C10H22Cl6Ga2Se2 (P-1): theory against experiment

Volume
- calculated, r2SCAN+rVV10: 12.22 Å³/atom
- expt.: 12.73 Å³/atom (120 K, diffraction)